Calculated properties

Calculations on ordered Zr0.25Ti0.75Re2 in #156 (shear strain of +6.75% between the [11-20] and [1-100] directions) with DFT (PBEsol) yield a N(E) within ~0.4 eV of E_F of 0.995 states/eV per atom, an energy relative to the unstrained structure of 14.77 meV atom⁻¹ and a stress in shear of 4.468 GPa.

With MACE-MPA-0 (machine-learned potential), we obtain for intermetallic NiMn in #166 (-1.5% (0001) biaxial strain) a cell volume per atom of 11 Å³ per atom. In the lab, unstrained NiMn (P4/mmm) shows a volume of 11.89 Å³/atom (diffraction).

With DFT (PBE), we obtain for LaAgOS in P3m1 (+1.2% uniaxial strain along [1-100]) an energy relative to the unstrained structure of 0.329 meV atom⁻¹ and a longitudinal stress in uniaxial tension (+) or compression (−) of 0.423 GPa.

Calculations on GaAl3Sb2As2 in #35 (+3.6% (001) biaxial strain) with GW (G₀W₀@PBE) yield a calculated smallest valence-to-conduction band gap at the same k-point of 0.775 eV.